## CdGe$_{2}$MgO$_{4}$ [P4mm, #99]
rev-vdW-DF2 results
calculated band gap: 1.14 eV

## defect chalcopyrite HgIn$_{2}$Te$_{4}$
LDA results
calculated band gap: 0.51 eV
experiment: band gap = 0.86 eV

## Br$_{8}$NiZn$_{3}$, sheet
HSE06 results
calculated band gap: 3.57 eV

## GeSe$_{6}$Sn$_{2}$ [P$\bar{3}$1m, #162], (0001) in-plane biaxial strain of +1.2%
GW (G0W0@PBE) results
calculated band gap: 0.81 eV

## CGeSi$_{2}$ [P3m1, #156], P = 2 GPa
GFN1-xTB (tight binding) results
calculated band gap: 0.00 eV

## Li2BiSbO6 [P4/m]
HSEsol results
calculated band gap: 0.89 eV

## Al$_{2}$CoMn [P4/mmm, #123], (110) in-plane biaxial strain of +1.2%
PBEsol results
calculated band gap: 0.00 eV

## WSiO4 [I41md]
PBEsol results
calculated band gap: 0.26 eV